ZnCdO2 in P-4m2; LDA; cell volume per atom 13.4 Å3/atom
GaAs; PET-MAD-S 1.6 (machine-learned potential); cell volume per atom 22.8 Å3/atom [expt.: volume 22.59 Å³/atom (diffraction)]
Al3Cu3Pt2 in P-6m2; LDA; cell volume per atom 14.3 Å3/atom
ZrSi4C5 in I-4; GFN1-xTB (tight binding); cell volume per atom 12.1 Å3/atom
bcc Ta, +0.5% biaxial strain in the (001) plane; PET-OMAD-S (machine-learned potential); cell volume per atom 17.7 Å3/atom [expt.: unstrained Ta (Im-3m): volume 18.06 Å³/atom (diffraction)]
Zn5MgO6 in R3, at 2 GPa; optB88-vdW; cell volume per atom 12.1 Å3/atom
beta-GeTe; PBE; cell volume per atom 26.9 Å3/atom [expt.: volume 27.27 Å³/atom (diffraction)]
InGa2BN4 in Pm; MACE-MPA-0 (machine-learned potential); cell volume per atom 11.0 Å3/atom
Ge3Sb5 in P4mm; PET-MAD-S 1.6 (machine-learned potential); cell volume per atom 28.3 Å3/atom
LaAgNCl in R3m, +2% biaxial strain in the (0001) plane; SevenNet-l3i5 (machine-learned potential); cell volume per atom 21.5 Å3/atom
NbRhO4 in I4_1md; PET-MAD-S 1.6 (machine-learned potential); cell volume per atom 11.2 Å3/atom
wurtzite CdSe; PBE+D3(BJ); cell volume per atom 28.7 Å3/atom [expt.: volume 28.05 Å³/atom (diffraction)]
GaB12C2 in R-3m, -1.2% uniaxial strain along [0001]; MACE-MPA-0 (machine-learned potential); cell volume per atom 7.7 Å3/atom
GaAlAs2 in F-43m; GFN1-xTB (tight binding); cell volume per atom 22.8 Å3/atom
W2MoSnS8 in P-6m2; GFN1-xTB (tight binding) (remark: doubtful: it relaxed to a cell whose proportions differ from the given one's by over 8%); cell volume per atom 17.1 Å3/atom
Al3BiO6 in Cm; MACE-MPA-0+D3(BJ) (machine-learned potential); cell volume per atom 11.5 Å3/atom